DFT results

Compound & Symmetry & System & experimental value & Functional & Remark & Result \\
\hline
Mg2V2O7 & C2/m & (110) surface, 10.1 Å film & - & HSE06 & - & calculated min. direct gap 4.635 eV \\
IrPt2Ni3Al6 & P4mm & neutral Pt vacancy (next to 8 Al, 1 Ni and 5 Pt), 48-atom cell, from the pure elements & - & r2SCAN & - & formation enthalpy 1.3 eV \\
Ni4Pd4Rh & No. 139 & - & - & r2SCAN+rVV10 & - & magnetization M 0.7 μ_B/atom \\
AuSn2Sr(001) & No. 63 & thickness t = 4.6 Å & - & r2SCAN & - & ⟨d_NN⟩ 2.841 Å; film thickness (nucleus to nucleus) 2.518 Å; separation of the closest pair of atoms 2.705 Å \\
roquesite (CuInS2) & - & vanadium substitutional on indium, on 1 of 8 sublattice sites & - & r2SCAN & - & unit-cell parameter a 5.496 Å; lattice parameter c 11.06 Å; average bond length at the dopant site (4 nearest neighbors) 2.337 Å; change in average atomic volume -1.536 % \\
GaIn4N6Sc & No. 8 & oxygen substitutional on nitrogen (site 5 of 6), on 1 of 18 sublattice sites & - & EV93 & - & calculated largest spacing between adjacent energy levels near the Fermi level 0.773 eV; calculated HOMO-LUMO energy gap ΔE_HL 0.000 eV \\
Ir3Ni3GeSi5 & Pmm2 & - & - & MACE-MPA-0 (machine-learned potential) & - & atomic volume 13 A^3/atom \\
CN2O2Y2 & No. 194 & aluminum substitutional on carbon, on 1 of 6 sublattice sites & - & optB88-vdW & doubtful: it includes the strain energy of another functional's geometry & substitutional energy 2.7 eV \\
beta2-F6Na2Th & - & neutral sodium monovacancy, supercell size: 27 atoms & - & HSE06 & - & calculated largest spacing between adjacent energy levels near the Fermi level 8.816 eV; calculated HOMO-LUMO energy gap ΔE_HL 0.000 eV; net spin magnetic moment per cell 1 μ_B; maximum site-projected spin moment 0.131 μ_B \\
HfSe(100) & No. 109 & thickness t = 7.0 Å & - & r2SCAN & - & specific surface energy 1.4 J m-2 \\
Ga2In2Se5Te & No. 8 & atomically thin sheet, 1L nanosheet & - & rVV10 & - & formation energy per atom -0.4 eV/atom \\
GaNi2SbZr2(110) & No. 122 & thickness t = 8.4 Å & - & r2SCAN+rVV10 & - & calculated band gap 0.0 eV \\
HgSeTe7Zn7 & No. 6 & neutral selenium antisite on the tellurium site (site 7 of 7), relative to the pure elements, supercell of 32 atoms & - & PBEsol & - & formation enthalpy -0.3 eV \\
MoS2Te2W & No. 187 & bismuth substitutional on molybdenum, on 1 of 4 sublattice sites & - & rev-vdW-DF2 & - & substitutional energy 3.5 eV \\
In4TeS3 & Pm & Ge substituting for In (site 3 of 4), 12.5% Ge & - & HSE06 & - & calculated largest spacing between adjacent energy levels near the Fermi level 0.310 eV; calculated HOMO-LUMO energy gap ΔE_HL 0.000 eV \\
Al3NiPtRu & No. 99 & zinc substitutional on platinum, on 1 of 4 sublattice sites & - & HSE06 & - & substitutional energy 2.3 eV \\
Nb5Te4(110) & No. 87 & thickness t = 21.8 Å & - & SOGGA & - & mean density of states in a window of roughly ±0.2 eV centred on E_F 0.608 states/eV per atom \\
Mn3Al10 & P63/mmc & - & - & HSE06 & - & mean density of states in a window of roughly ±0.4 eV centred on E_F 0.348 states/eV per atom; degree of spin polarisation around E_F -1.26 %; maximum site-projected spin moment 3.458 μ_B \\
HfNi4Pt & No. 216 & neutral hafnium monovacancy, relative to the pure elements, supercell of 24 atoms & - & r2SCAN & - & formation enthalpy 6.2 eV \\
Bi2BrI3La2O4 & No. 107 & - & - & rev-vdW-DF2 & - & formation energy per atom -2.2 eV/atom \\
NbMoO5 & P4/nmm & - & - & AM05 & - & mean density of states in a window of roughly ±0.4 eV centred on E_F 0.310 states/eV per atom \\
LaRu2Ga2B & P4/mmm & Cd substituting for Ga, 1 in 8 & - & HSE06 & - & substitutional energy 1.4 eV \\
O8Pb2TeU(001) & No. 14 & thickness t = 4.0 Å & - & r2SCAN & - & specific surface energy 0.7 J m-2 \\
Ge3Ni2Sc(001) & No. 139 & thickness t = 11.9 Å & - & HISS & - & calculated band gap 0.0 eV \\
AuGaPd2Sc4(10-10) & No. 166 & thickness t = 4.0 Å & - & HSE06 & - & calculated band gap 0.0 eV \\
NbTa4W11 & No. 115 & neutral tungsten monovacancy (site 1 of 7), relative to the pure elements, supercell of 32 atoms & - & HSE06 & doubtful: it includes the strain energy of another functional's geometry & formation enthalpy 4.8 eV \\
anatase O2Ti(101) & - & thickness t = 3.5 Å & ionisation energy = 8.07 eV ((101) face, photoelectron spectroscopy) & r2SCAN+D3(BJ)-ATM & - & valence band maximum below the vacuum level 8.2 eV \\
AuGaS2 & No. 72 & - & - & HSE06+D3 & - & mass density 6.192 g cm⁻³; ⟨d_NN⟩ 2.307 Å; unit-cell parameter a 6.455 Å; cell parameter along the b axis 8.980 Å; lattice parameter c 6.122 Å; avg. distance from Ga to its 4 NNs 2.302 Å \\
Co7Rh3 & No. 187 & nickel substitutional on rhodium (site 1 of 2), 11.1% Ni-doped & - & r2SCAN & - & mean density of states in a window of roughly ±0.4 eV centred on E_F 0.769 states/eV per atom; degree of spin polarisation around E_F -56.68 %; net spin magnetic moment per cell 45 μ_B; maximum site-projected spin moment 2.066 μ_B \\
ClInSb2Se4 & No. 2 & - & - & PBEsol & - & unit-cell parameter a 3.970 Å; lattice parameter c 8.487 Å; mass density 5.775 g cm⁻³; ⟨d_NN⟩ 2.757 Å; avg. distance from Se to its 3 NNs 2.740 Å \\
YGaAl6N8 & P-42m & neutral N vacancy (next to 3 Al and 1 Ga), 32-atom cell & - & r2SCAN & - & average outward movement of the atoms coordinating the defect site -0.014 Å; maximum host-atom displacement 0.212 Å \\
Cd5SSe3Te2Zn & No. 6 & - & - & r2SCAN & - & calculated band gap 0.8 eV \\